- AuCu3-type YPt3, (001) plane strained biaxially by -1%: PET-OMAD-S (machine-learned potential) V/N 16.6 A^3/atom; vs experiment: unstrained YPt3 (Pm-3m): volume = 16.93 Å³/atom (diffraction)
- wurtzite zinc oxide: PBEsol V/N 11.8 A^3/atom; vs experiment: volume = 11.90 Å³/atom (293 K, diffraction)
- TiNiSb (F-43m): PET-OMAD-S (machine-learned potential) V/N 16.9 A^3/atom; vs experiment: volume = 16.92 Å³/atom (diffraction)
- Mg2SiO4 (magnesium orthosilicate) (Fd-3m), under uniaxial strain of +0.8% in the [001] direction: PBEsol V/N 9.4 A^3/atom; vs experiment: unstrained Mg2SiO4 (Fd-3m): volume = 9.36 Å³/atom (diffraction)
- B2PN (Pmc2_1): PBEsol V/N 8.6 A^3/atom
- NiAl2 (Cmcm): PBEsol V/N 13.1 A^3/atom
- zinc-blende GaAs (F-43m), -2.4% uniaxial strain along [110]: rSCAN V/N 22.6 A^3/atom; vs experiment: unstrained GaAs (F-43m): volume = 22.59 Å³/atom (diffraction)
- LaB2C2 (P4/mbm): PET-OMAD-S (machine-learned potential) V/N 11.4 A^3/atom; vs experiment: volume = 11.55 Å³/atom (diffraction)
- B2 TiRu, 4.5 GPa: PET-OMat-S (machine-learned potential) V/N 14.3 A^3/atom; vs experiment: TiRu (Pm-3m) at ambient pressure: volume = 14.42 Å³/atom (diffraction)
- 4H-silver, initially P63/mmc: r2SCAN V/N 17.3 A^3/atom; vs experiment: volume = 18.04 Å³/atom (diffraction)
- fluorite-type PtSn2 (Fm-3m), under uniaxial strain of +1.5% in the [111] direction: PBEsol V/N 22.5 A^3/atom; vs experiment: unstrained PtSn2 (Fm-3m): volume = 22.19 Å³/atom (diffraction)
- Ga3P2As (P3m1): PBEsol V/N 20.9 A^3/atom
- Ca2PI (R-3m): PBEsol V/N 28.6 A^3/atom; vs experiment: volume = 29.75 Å³/atom (diffraction)
- NaNbS2 (P6_3/mmc), under uniaxial strain of -1.5% in the [0001] direction: PET-OMat-S+D3(BJ) (machine-learned potential) V/N 17.3 A^3/atom; vs experiment: unstrained NaNbS2 (P63/mmc): volume = 17.81 Å³/atom (diffraction)
- half-Heusler LuNiSb: PET-OMAD-S (machine-learned potential) V/N 19.9 A^3/atom; vs experiment: volume = 20.04 Å³/atom (diffraction)
- NaCl-type strontium selenide, (001) plane strained biaxially by +1.5%: optB88-vdW V/N 31.7 A^3/atom; vs experiment: unstrained SrSe (Fm-3m): volume = 30.23 Å³/atom (diffraction)